Simulation summary

LaBeSi [No. 194] was studied in r2SCAN meta-GGA, where its mean atomic volume equals 20.5 Å^3/atom.
Experimentally, Mn3Si (Fm-3m) has a volume of 11.71 Å³/atom (diffraction). Mn<sub>3</sub>Si [No. 139] was studied in r2SCAN meta-GGA, where its mean atomic volume equals 12.0 Å^3/atom.
Fe<sub>8</sub>GeTe<sub>7</sub> [No. 99] was studied in r2SCAN meta-GGA, where its mean atomic volume equals 24.4 Å^3/atom.
In experiments on Bi4Ti3O12 (Fmmm), the volume is 12.97 Å³/atom (diffraction). Bi<sub>4</sub>Ti<sub>3</sub>O<sub>12</sub> [No. 220] was studied in r2SCAN+U, where its mean atomic volume equals 16.6 Å^3/atom.
NaMnHTe [No. 187] was studied in r2SCAN+rVV10, where its mean atomic volume equals 19.2 Å^3/atom.
Within r2SCAN meta-GGA, BiInTe<sub>2</sub> [No. 160] is found to have a mean atomic volume of 35.6 Å^3/atom.
BaCa<sub>2</sub>Bi<sub>3</sub> [No. 63] was studied in rev-vdW-DF2, where its mean atomic volume equals 37.6 Å^3/atom.
Ag<sub>2</sub>HgSiTe<sub>4</sub> [No. 121] was studied in r2SCANh, where its mean atomic volume equals 31.4 Å^3/atom.